PET-OMat-S (machine-learned potential) predicts that Fe2CoPd (space group No. 123) (remark: without LO-TO splitting) has a highest Γ-point phonon frequency of 244 cm^-1.
DFT-LDA predicts that Nb4WCN4 (space group No. 156) has a mean atomic volume of 10.6 A^3/atom.
GGA-PBEsol gives Ti2AlC4 (space group No. 227) (at 9 GPa) a mean atomic volume of 11.2 A^3/atom.
GGA-PBE predicts that ScTaGe4 (space group F222) has a d_max from Sc to its first coordination shell of 2.994 Å.
GGA-PBEsol predicts that Sn3GeTe3Se (space group R3m) (-3% biaxial strain in the (0001) plane) has a mean atomic volume of 28.8 A^3/atom.
PET-OMAD-S (machine-learned potential) predicts that Mg2ZnO3 (space group P-3m1) (-1% uniaxial strain along [0001]) has a total energy per atom referenced to zero strain of 0.931 meV per atom and a σ (uniaxial, tension positive) of -3.080 GPa.
GGA-PBEsol predicts that TaSiC2 (space group No. 186) (at 9 GPa) has a density of states at the Fermi level of 0.359 states/eV per atom.
SevenNet-l3i5 (machine-learned potential) gives ZrMoSe8 (space group No. 89) a B0 of 32 GPa.
rev-vdW-DF2 predicts that GeZnSSe (space group No. 187) has a mean atomic volume of 26.3 A^3/atom.
HSE gives ordered Sn0.25Si0.25Ge0.5 (space group No. 6) (+4.5% shear strain between [001] and [010]) a theoretical bandgap of 0.36 eV.
BLYP predicts that ScIn3B2N6 (space group No. 8) has an electron effective mass of 0.22 m_0.
GGA-PBEsol predicts that ScAl (space group No. 227) has a mean atomic volume of 19.0 A^3/atom.
PET-OMat-S (machine-learned potential) gives ordered NiGe0.5Si0.5 (space group No. 4) a mean atomic volume of 12.3 A^3/atom.
PET-OMat-S+D3(BJ) (machine-learned potential) gives ordered Hf0.5Zr0.5Se2 (space group No. 119) a frequency of the lowest Γ-point optical mode (negative values denote imaginary frequencies) of 37.23 cm^-1.
PBE+D3(BJ) gives WVS2Se2 (space group No. 187) (on the lattice of WMoS2Se2) a total magnetic moment per atom of 0.14 μB per atom.
DFT-LDA gives InSe (space group No. 140) a frequency of the lowest Γ-point optical mode (negative values denote imaginary frequencies) of -45.53 cm^-1.
GGA-PBEsol gives Li4NiPdAs4 (space group No. 12) a shortest Ni–neighbor distance in the first coordination shell of 2.371 Å and a d_max from Ni to its first coordination shell of 2.742 Å.
PBEsol+U gives KMgNiO6I (space group P312) (+3.6% biaxial strain in the (0001) plane, other dimensions held) a total magnetic moment per atom of 0.20 μB per atom.
GGA-PBE gives InNaO (space group P4/mmm) a density of states within about 0.2 eV of the Fermi energy of 0.230 states/eV per atom.
GGA-PBEsol gives Ga2HfZrP4F2 (space group No. 44) (at 6 GPa) a d_max from F to its first coordination shell of 2.165 Å and a ΔV/V0 of -6.261 %.
r2SCAN+rVV10 gives H2NiO2 (space group No. 156) (remark: not the ground state) a G_Hill of 10.61 GPa, an aggregate Young's modulus Y (VRH) of 30.10 GPa, a maximum spin magnetic moment on a single atom of 1.657 μ_B, an energy relative to the P-3m1 phase of 257.2 meV per atom and a ν_VRH of 0.419. In experiments on H2NiO2 (beta, brucite type, P-3m1), the ordered moment is 2 μB (powder, for Ni, neutron diffraction).
r²SCAN predicts that KBiZr2O6 (space group Amm2) has a harmonic average of the effective mass of holes over crystal directions of 1.830 m_0.
HSE predicts that TiSi2O6 (space group C222) has a theoretical bandgap of 5.80 eV.
r²SCAN gives ordered CdSe0.5Te0.5 (space group No. 160) (remark: without LO-TO splitting) a highest Γ-point phonon frequency of 173 cm^-1.